DFT results

In$_{3}$P$_{2}$Sb [I$\bar{4}$m2] by PBE => c$_{44}$ 32.12 GPa, Poisson's ratio from the Hill-averaged bulk and shear moduli 0.285, empirical-model Hv 3.798 GPa, polycrystalline longitudinal elastic wave velocity v$_{l}$ 4.110 km s⁻¹, transverse sound velocity v$_{t}$ of the polycrystalline aggregate 2.253 km s⁻¹, Debye characteristic temperature from elastic data 242.0 K
TaSi$_{4}$C$_{5}$ [P3m1] by PET-OMat-S (machine-learned potential) => c$_{44}$ 73.63 GPa
RbZrBr$_{3}$ [P6$_{3}$/mmc] by PET-OMat-S (machine-learned potential) => c$_{44}$ 4.43 GPa
Cd2HgTe3 [I-4m2] by LDA+U => c$_{44}$ 20.90 GPa, Poisson's ratio from the Hill-averaged bulk and shear moduli 0.356, polycrystalline longitudinal elastic wave velocity v$_{l}$ 3.132 km s⁻¹, transverse sound velocity v$_{t}$ of the polycrystalline aggregate 1.481 km s⁻¹, Debye characteristic temperature from elastic data 154.2 K
Fe$_{6}$CoPd$_{5}$ [P4/mmm] by MACE-MPA-0 (machine-learned potential) => c$_{44}$ 95.83 GPa
hexagonal InN by r2SCAN => c$_{44}$ 51.02 GPa, Poisson's ratio from the Hill-averaged bulk and shear moduli 0.319, empirical-model Hv 8.595 GPa, polycrystalline longitudinal elastic wave velocity v$_{l}$ 5.590 km s⁻¹, transverse sound velocity v$_{t}$ of the polycrystalline aggregate 2.885 km s⁻¹, Debye characteristic temperature from elastic data 384.6 K; vs measured: Knoop hardness = 1140 kgf/mm² (wurtzite), Debye temperature = 660 K (298 K); InN (P63mc): C44 = 55 GPa (film, grazing-incidence inelastic x-ray scattering)
NbN [Fm-3m] by PBEsol => c$_{44}$ 79.75 GPa, Poisson's ratio from the Hill-averaged bulk and shear moduli 0.321, polycrystalline longitudinal elastic wave velocity v$_{l}$ 7.830 km s⁻¹, transverse sound velocity v$_{t}$ of the polycrystalline aggregate 4.022 km s⁻¹, Debye characteristic temperature from elastic data 612.6 K; vs measured: C44 = 117 GPa (295 K, neutron scattering), Poisson's ratio = 0.26 (sound velocity), Debye temperature = 363 K (calorimetric, heat capacity); NbN (hexagonal epsilon-NbN, P63/mmc): longitudinal speed of sound = 8.77 km/s (ceramic, 300 K, ultrasonic interferometry), transverse speed of sound = 4.91 km/s (ceramic, 300 K, ultrasonic interferometry)
In$_{3}$GaP$_{2}$As$_{2}$ [P$\bar{4}$m2] by PET-OMAD-S (machine-learned potential) => c$_{44}$ 39.16 GPa, Poisson's ratio from the Hill-averaged bulk and shear moduli 0.295, empirical-model Hv 4.433 GPa, polycrystalline longitudinal elastic wave velocity v$_{l}$ 4.440 km s⁻¹, transverse sound velocity v$_{t}$ of the polycrystalline aggregate 2.395 km s⁻¹, Debye characteristic temperature from elastic data 270.8 K
Cu [Fm$\bar{3}$m] by r2SCAN => c$_{44}$ 90.56 GPa, Poisson's ratio from the Hill-averaged bulk and shear moduli 0.342, polycrystalline longitudinal elastic wave velocity v$_{l}$ 5.088 km s⁻¹, transverse sound velocity v$_{t}$ of the polycrystalline aggregate 2.496 km s⁻¹, Debye characteristic temperature from elastic data 370.1 K; vs measured: C44 = 75.5 GPa, Poisson's ratio = 0.34 (fcc, 293 K), longitudinal speed of sound = 4759 m/s (293 K), transverse speed of sound = 2320 m/s (A1 (fcc)), Debye temperature = 315 K (fcc, 298 K)
YHF [F$\bar{4}$3m] by PBE => c$_{44}$ 44.85 GPa, Poisson's ratio from the Hill-averaged bulk and shear moduli 0.322, polycrystalline longitudinal elastic wave velocity v$_{l}$ 5.492 km s⁻¹, transverse sound velocity v$_{t}$ of the polycrystalline aggregate 2.813 km s⁻¹, Debye characteristic temperature from elastic data 396.0 K
YLuSc$_{2}$O$_{6}$ [P$\bar{6}$m2] by SevenNet-0 (machine-learned potential) => c$_{44}$ 76.04 GPa
TaNbCN [P4/mmm] by PET-MAD-S 1.6 (machine-learned potential) => c$_{44}$ 74.72 GPa, Poisson's ratio from the Hill-averaged bulk and shear moduli 0.295, polycrystalline longitudinal elastic wave velocity v$_{l}$ 5.975 km s⁻¹, transverse sound velocity v$_{t}$ of the polycrystalline aggregate 3.221 km s⁻¹, Debye characteristic temperature from elastic data 481.3 K